Within HSE06, tetragonal BiIn5Sb4 (I-4) is found to have a calculated energy gap of 0.00 eV.

rhombohedral BeK4P2 (R-3m) was studied in DD-RSH-CAM, where its calculated energy gap equals 2.63 eV.

Within HSE06, demicheleite-(Cl) (bismuth sulfide chloride) is found to have a calculated energy gap of 2.49 eV. In experiments on BiSCl (Pnma), the band gap is 1.9 eV (powder).

gamma-platinum tetraiodide was studied in HSE06, where its calculated energy gap equals 1.35 eV.

Within r2SCAN, orthorhombic BBeCr (Cmcm) is found to have a calculated energy gap of 0.00 eV.

Ni3TeO6 (Cc) was studied in r2SCAN+U, where its calculated energy gap equals 2.18 eV. In experiments on Ni3TeO6 (R3), the optical gap is 2.6 eV (roughly, the onset of strong interband transitions, at 4.2 and 300 K, from optical transmittance, on a single crystal).

TlLuHgSe3 (Cmcm) was studied in an optimally tuned hybrid with spin-orbit coupling, where its calculated energy gap equals 2.14 eV.

Within HSE06, NaBeAsO4 (Pc) is found to have a calculated energy gap of 6.34 eV.

tetragonal AgHgNaO2 (I4mm) was studied in HSE06, where its calculated energy gap equals 0.50 eV.

tetragonal Ca2F7La (I4/mmm) was studied in r2SCAN, where its calculated energy gap equals 5.93 eV.

Within HSE06, trigonal LaO6SbTi (P312) is found to have a calculated energy gap of 4.68 eV.

orthorhombic Ag2GeTe4Tl2 (Fmm2) was studied in HSE06, where its calculated energy gap equals 0.71 eV.

orthorhombic BaCuS3Sc (Cmcm) was studied in HSE06, where its calculated energy gap equals 1.77 eV. As measured, it has a band gap of 2.06 eV (powder, diffuse reflection spectroscopy).

Within r2SCAN, Tl2CuF4 (C2/m) is found to have a calculated energy gap of 0.64 eV.

Within r2SCAN+rVV10, tetragonal NaNdTe2 (I41/amd) (remark: 4f levels left out) is found to have a calculated energy gap of 1.26 eV.

Within r2SCAN, MnCo3B (Pm-3m) is found to have a calculated energy gap of 0.00 eV.

Within r2SCAN, trigonal Fe2Ni (P-3m1) is found to have a calculated energy gap of 0.00 eV.

Within r2SCAN+rVV10, rhombohedral NaPZn (R3m) is found to have a calculated energy gap of 1.12 eV.

Within HSE06, Sr2CoGa2O7 (P-421m) is found to have a calculated energy gap of 2.69 eV.

Within r2SCAN, tetragonal CuO6Sr2Ta (I4/m) is found to have a calculated energy gap of 1.20 eV.

Within HSE06, cubic FeMnSiV (F-43m) is found to have a calculated energy gap of 0.81 eV.

Within r2SCAN+rVV10, monoclinic BeCaH4O4 (Cc) is found to have a calculated energy gap of 5.00 eV.

rhombohedral CsO2Tl (R-3m) was studied in r2SCANh, where its calculated energy gap equals 2.08 eV.

Within HSE06, antiperovskite Ba3SnO (Pm-3m) is found to have a calculated energy gap of 0.00 eV.